Within G0W0 from HSE06, cubic Y2O3 (space group Ia-3) (on the r2SCAN structure) is found to have a calculated smallest valence-to-conduction band separation at the same k-point of 6.67 eV. When Y2O3 (Ia-3) is measured, the band gap is 5.5 eV (bixbyite).
Within r²SCANh, K2WO4 (potassium orthotungstate) (space group C2/m, #12) is found to have a length of lattice vector a of 12.364 Å, a b of 6.085 Å, a lattice constant c of 7.520 Å and a lattice angle β of 115.76 deg. In the lab, it shows a = 12.39, b = 6.105, c = 7.56 Å (crystal structure determination, on the paper's own axes).
H2Mg7O16Si4 (space group C2, #5) was studied in HSE, where its atomic volume equals 9.3 Å3/atom. In experiments on H2Mg7O16Si4 (Pmma), the volume is 9.28 Å³/atom (diffraction).
Within r²SCAN+D4, C15 Mo2Zr (space group Fd-3m, #227) is found to have a length of lattice vector a of 7.583 Å. When it is measured, a = 7.596 Å (C15).
Within r²SCAN, perovskite rubidium cobalt trifluoride (remark: in its own antiferromagnetic order) is found to have a magnetic moment of 0.00 μ_B/atom.
CaCu5-type LaNi5 (space group P6/mmm) was studied in GGA-PBE, where its formation energy from the elements equals -0.28 eV per atom. In the lab, it shows a formation enthalpy of -159.1 kJ/mol (298 K, HCl solution calorimetry).
GdIr2 (space group Fd-3m) was studied in vdW-DF3-opt2, where its length of lattice vector a equals 7.560 Å. In the lab, it shows a = 7.55 Å (C15 Cu2Mg type).
Within G0W0 from r²SCAN+U, rutile-type manganous fluoride (geometry: r2SCAN+U) is found to have a calculated band gap Eg of 6.53 eV. When MnF2 (P42/mnm) is measured, the band gap is 9.0 eV (rutile).
alpha-tricadmium diphosphide (geometry optimized with r2SCAN) was studied in G0W0 from r²SCAN, where its calculated smallest valence-to-conduction band separation at the same k-point equals 0.44 eV. As measured, Cd3P2 (P42/nmc) has a band gap of 0.55 eV (tetragonal).
Within r²SCAN+D3, pyrochlore ytterbium dititanate is found to have an aggregate shear modulus of 113 GPa, an isotropic Young's modulus of 286 GPa, a ν_iso of 0.270, a C11 of 372 GPa, a C12 of 125 GPa and a C13 of 125 GPa.
CrNaO6Si2 (space group C2/c, #15) was studied in SCAN, where its C33 equals 310 GPa, its C44 equals 76.8 GPa and its C66 equals 105 GPa.
CsGdTe3Zn (space group Cmcm, #63) was studied in revPBE+D3 (remark: in its own antiferromagnetic order), where its magnetic moment equals 0.00 μ_B/atom.
Sr(OH)2 (strontium dihydroxide) (space group Pnma, #62) was studied in r²SCAN, where its length of lattice vector a equals 9.833 Å, its b equals 3.915 Å and its lattice constant c equals 6.041 Å.
Within r²SCANh, InI (indium monoiodide) (space group Cmcm, #63) is found to have a static dielectric constant ε0 of 49.5. Experimentally, it has a static permittivity of 26 (orthorhombic, 298 K).
Within PBE+D3, Cl7Nb3Se5 (space group P21/m, #11) is found to have a length of lattice vector a of 7.532 Å, a b of 12.611 Å, a lattice constant c of 8.073 Å and a lattice angle β of 106.95 deg.
Within AM05, B3Ba5FO9 (space group Pnma, #62) is found to have an atomic volume of 16.2 Å3/atom. As measured, B3Ba5FO9 (Pnma) has a volume of 16.12 Å³/atom (293 K, diffraction).